When BaNiSn (space group C2/m) is calculated with GGA-PBEsol, the D(E) averaged from about 0.4 eV below to about 0.4 eV above EF is 0.553 states/eV per atom.

When Sr2Pd2Ga (space group Fdd2, no. 43) is calculated with r2SCAN meta-GGA, the D(E) averaged from about 0.4 eV below to about 0.4 eV above EF is 0.472 states/eV per atom.

We ran rev-vdW-DF2 on TaNbSe2S2 (space group Cm) (1 + 1 superlattice) and found that its D(E) averaged from about 0.4 eV below to about 0.4 eV above EF is 0.509 states/eV per atom.

We ran HSE06 hybrid DFT on UCo4Sn (space group F-43m, no. 216) and found that its D(E) averaged from about 0.4 eV below to about 0.4 eV above EF is 0.511 states/eV per atom.

We ran DFT-LDA on 1T-titanium(IV) sulfide and found that its D(E) averaged from about 0.4 eV below to about 0.4 eV above EF is 0.265 states/eV per atom.

When CrFeCoRu (space group I-4m2) (3 + 3 superlattice) is calculated with GGA-PBEsol (remark: doubtful), the D(E) averaged from about 0.4 eV below to about 0.4 eV above EF is 1.219 states/eV per atom, the electron spin polarization in an energy window around EF is -6.48 % and the maximum spin magnetic moment on a single atom is 1.640 Bohr magnetons.

We ran r²SCAN+SOC on LiPdCu6 (space group P4/nmm, no. 129) (2:2 superlattice) and found that its D(E) averaged from about 0.4 eV below to about 0.4 eV above EF is 0.304 states/eV per atom.

When Hf3Zr3Ru4Ir2 (space group P4/mmm) (1 + 1 superlattice) is calculated with GGA-PBEsol, the D(E) averaged from about 0.4 eV below to about 0.4 eV above EF is 0.584 states/eV per atom, the Hill shear modulus is 74.43 GPa, the Young's modulus (Voigt–Reuss–Hill average) is 199.5 GPa, the c11 is 312.3 GPa, the c12 is 159.8 GPa and the c13 is 148.3 GPa.

When TaNi (space group Pmma, no. 51) is calculated with r2SCAN meta-GGA, the D(E) averaged from about 0.4 eV below to about 0.4 eV above EF is 0.919 states/eV per atom.

When Pd2Pb2SeS (space group Pc, no. 7) (2:2 superlattice) is calculated with rMS-RPBEl, the D(E) averaged from about 0.4 eV below to about 0.4 eV above EF is 0.295 states/eV per atom.

We ran r2SCAN meta-GGA on Zr3N (space group R-3c, no. 167) and found that its D(E) averaged from about 0.4 eV below to about 0.4 eV above EF is 0.735 states/eV per atom.

When Ir4Co3Ni3 (space group Pmmn, no. 59) (2:2 superlattice) is calculated with r2SCAN meta-GGA, the D(E) averaged from about 0.4 eV below to about 0.4 eV above EF is 1.130 states/eV per atom, the electron spin polarization in an energy window around EF is -15.51 % and the maximum spin magnetic moment on a single atom is 1.962 Bohr magnetons.

We ran r2SCAN meta-GGA on LaYNi2Au (space group Amm2) (3 + 3 superlattice) and found that its D(E) averaged from about 0.4 eV below to about 0.4 eV above EF is 0.715 states/eV per atom.

We ran r²SCAN-L on CaCuBi (space group F-43m, no. 216) and found that its D(E) averaged from about 0.4 eV below to about 0.4 eV above EF is 0.080 states/eV per atom.

When Ca4LaLuGe2N2 (space group P4/mmm, no. 123) (1:1 superlattice) is calculated with MVS, the D(E) averaged from about 0.4 eV below to about 0.4 eV above EF is 0.038 states/eV per atom.

When ordered Ta0.5Nb0.5Mo4 (space group P4/m, no. 83) (1:1 superlattice) is calculated with SG4, the D(E) averaged from about 0.4 eV below to about 0.4 eV above EF is 0.526 states/eV per atom.

We ran HSE06 hybrid DFT on CoPt3 (space group Pm-3m, no. 221) and found that its D(E) averaged from about 0.4 eV below to about 0.4 eV above EF is 0.517 states/eV per atom, its electron spin polarization in an energy window around EF is 1.09 % and its maximum spin magnetic moment on a single atom is 2.468 Bohr magnetons. In the lab, it shows an ordered moment of 1.64 μB (for Co, polarized neutron diffraction).

When TaNi2 (space group I4/mmm, no. 139) is calculated with GGA-PBEsol, the D(E) averaged from about 0.4 eV below to about 0.4 eV above EF is 0.493 states/eV per atom.

When TaNb (space group R-3m) is calculated with vdW-DF-cx, the D(E) averaged from about 0.4 eV below to about 0.4 eV above EF is 0.956 states/eV per atom.

When Sc2Os3Co (space group R-3m, no. 166) is calculated with optB88-vdW, the D(E) averaged from about 0.4 eV below to about 0.4 eV above EF is 0.958 states/eV per atom, the electron spin polarization in an energy window around EF is -15.56 % and the maximum spin magnetic moment on a single atom is 0.505 Bohr magnetons.

We ran TASK on ordered Fe3Al0.5Ga0.5 (space group P4/mmm, no. 123) (1:1 superlattice) and found that its D(E) averaged from about 0.4 eV below to about 0.4 eV above EF is 0.659 states/eV per atom, its electron spin polarization in an energy window around EF is -57.08 % and its maximum spin magnetic moment on a single atom is 2.653 Bohr magnetons.

When HfZrTa2Ge2 (space group I4mm, no. 107) is calculated with vdW-DF2, the D(E) averaged from about 0.4 eV below to about 0.4 eV above EF is 0.499 states/eV per atom.

We ran LAK on TaNbB3 (space group Amm2) (1 + 1 superlattice) and found that its D(E) averaged from about 0.4 eV below to about 0.4 eV above EF is 0.258 states/eV per atom.

We ran GGA-PBEsol on TaTiSi4 (space group F222, no. 22) (1:1 superlattice) and found that its D(E) averaged from about 0.4 eV below to about 0.4 eV above EF is 0.282 states/eV per atom, its Hill shear modulus is 130.6 GPa, its Young's modulus (Voigt–Reuss–Hill average) is 313.4 GPa, its Hill-averaged Poisson ratio is 0.200, its isotropic aggregate VP is 7.200 km s⁻¹ and its polycrystalline shear wave velocity is 4.408 km s⁻¹.